First-principles data

[optB88-vdW] NbMo in Pm3̄m (remark: without LO-TO splitting): highest-frequency Γ mode without LO–TO splitting = 246 cm⁻¹
[PET-OMAD-S (machine-learned potential)] Rb in Im-3m, at 4 GPa: V/N = 48.3 Å^3/atom; vs lab value: Rb (Im-3m) at ambient pressure: volume = 88.14 Å³/atom (77 K, diffraction)
[DFT (PBEsol)] AlBP₂ in P4̄m2: hole effective mass (harmonic mean over directions) = 0.314 m0
[DFT (PBEsol)] LaRh₂Si₂ in I4/mmm, same cell size and shape as LaCu₂Si₂: phonon-limited basal-plane resistivity at 300 K = 31.31 μΩ-cm, phonon-limited electrical resistivity ρc at 300 K = 20.29 μΩ-cm, electron-phonon coupling strength λ = 0.485, electronic MFP λe (T = 300 K) = 6.371 nm
[r2SCAN meta-GGA] GaAlN2 in P4/mmm, -2% uniaxial strain along [001] (remark: without LO-TO splitting): highest-frequency Γ mode without LO–TO splitting = 719 cm⁻¹
[MACE-MPA-0 (machine-learned potential)] Li6BiSb in P4/mmm, 1 + 1 superlattice: V/N = 18.3 Å^3/atom
[DFT (PBEsol)] zinc-blende GaSb, +0.75% isotropic strain within the (110) plane: bulk modulus = 49 GPa; vs lab value: unstrained GaSb (F-43m): bulk modulus = 56.5 GPa
[r2SCAN meta-GGA] rock-salt ZrC in Fm-3m, +0.75% biaxial strain in the (001) plane: electron-phonon resistivity at 300 K = 19.2 μΩ-cm; vs lab value: unstrained ZrC (Fm-3m): resistivity = 68 μΩ cm
[PET-OMAD-S (machine-learned potential)] NaYS₂ in R3̄m, P = 0.5 GPa (remark: without LO-TO splitting): highest-frequency Γ mode without LO–TO splitting = 286 cm⁻¹; vs lab value: NaYS2 (R-3m) at ambient pressure: highest zone-centre phonon = 279 cm⁻¹ (powder, Raman)
[DFT (PBEsol)] zinc-blende AlP, +2.4% uniaxial deformation along [001]: mass density = 2.337 g/cm^3, average nearest-neighbor distance = 2.374 Å, minimum first-shell distance around Al = 2.374 Å, d_max from Al to its first coordination shell = 2.374 Å, avg. transverse strain εT = -0.789 %; vs lab value: unstrained AlP (sphalerite, F-43m): density = 2.36 g/cm³ (X-ray density)
[DFT (PBE)] HfV₃N₄ in P4/mmm, same cell size and shape as HfTi₃N₄ (remark: doubtful): density of states within about 0.2 eV of the Fermi energy = 0.877 states/eV per atom, spin polarisation in the vicinity of the Fermi level = 22.31 %, largest atomic spin magnetic moment = 1.039 μB
[DFT (PBEsol)] Ti₂CSn MAX phase, under uniaxial strain of +2% in the [0001] direction, other dimensions fixed: average nearest-neighbor distance = 2.340 Å, minimum first-shell distance around Ti = 2.128 Å, d_max from Ti to its first coordination shell = 2.128 Å
[DFT (PBEsol)] B2 TiRu in Pm-3m, at 3 GPa: electron-phonon coupling strength λ = 0.139, electronic MFP λe (T = 300 K) = 34.74 nm
[DFT (PBEsol)] wurtzite ZnO, under uniaxial strain of +2% in the [0001] direction, other dimensions fixed: average nearest-neighbor distance = 1.986 Å, minimum first-shell distance around Zn = 1.986 Å, d_max from Zn to its first coordination shell = 1.994 Å
[HSE06@PBE] YGaN₂ in P3m1, -3% isotropic strain within the (0001) plane: computed band-gap energy = 2.16 eV
[DFT (PBEsol)] GaB2N2P in I-4m2: mass density = 4.359 g/cm^3, average nearest-neighbor distance = 1.772 Å, unit-cell edge length a = 2.975 Å, cell length c = 12.94 Å, Ga-site bond length averaged over the 4 nearest neighbours = 1.921 Å